ordered AlP0.5As0.5 (space group P3m1, no. 156), in the unit cell of Ga2PAs by GFN1-xTB (tight binding) => elastic constant C44 25.05 GPa, VRH Poisson's ratio 0.243, longitudinal wave velocity of the polycrystalline aggregate 5.391 km s⁻¹, polycrystalline transverse sound velocity 3.143 km s⁻¹, Θ_D (elastic) 363.8 K
Ru2Cl5Br (space group Amm2) by rev-vdW-DF2 => enthalpy of formation -0.71 eV atom⁻¹
BaCrSb2 (space group I4/mmm, no. 139) by SevenNet-l3i5 (machine-learned potential) (remark: doubtful: it relaxed to a cell whose proportions differ from the given one's by over 8%) => bulk modulus 34 GPa
CdZnS2 (space group P-6m2) by LDA (remark: without LO-TO splitting) => maximum zone-center phonon frequency (no LO-TO splitting) 324 cm⁻¹
In2GaAlN4 (space group Fmm2) by PBE => volume per atom 13.4 Å^3/atom
ferrite (Fe) by EAM (force field) => volume per atom 11.8 Å^3/atom; vs lab value: volume = 11.78 Å³/atom (298 K, diffraction)
AgIr (space group Cmmm, no. 65) by CHGNet 0.3.0 (machine-learned potential) => volume per atom 16.2 Å^3/atom
ordered In0.25Ga0.75Te (space group P3m1, no. 156) by r2SCAN+D3(BJ) (remark: without LO-TO splitting) => maximum zone-center phonon frequency (no LO-TO splitting) 284 cm⁻¹
GaAlNP (space group Pmm2) by r2SCAN => volume per atom 15.1 Å^3/atom
Al5As4InP2 (space group Pmm2, no. 25), (010)-plane biaxial strain: +2.4% by r2SCAN => calculated band gap E_g 1.48 eV
S5SeSn3 (space group P3m1, no. 156) by PET-OMAD-S+D3(BJ) (machine-learned potential) => G_Hill 25.18 GPa, E_Hill 63.47 GPa, elastic constant C11 126.2 GPa, elastic constant C12 39.72 GPa, elastic constant C13 24.06 GPa, elastic constant C33 39.50 GPa
TaSiC2 (space group P63mc) by SevenNet-0 (machine-learned potential) => frequency of the lowest Γ-point optical mode (negative values denote imaginary frequencies) 55.75 cm⁻¹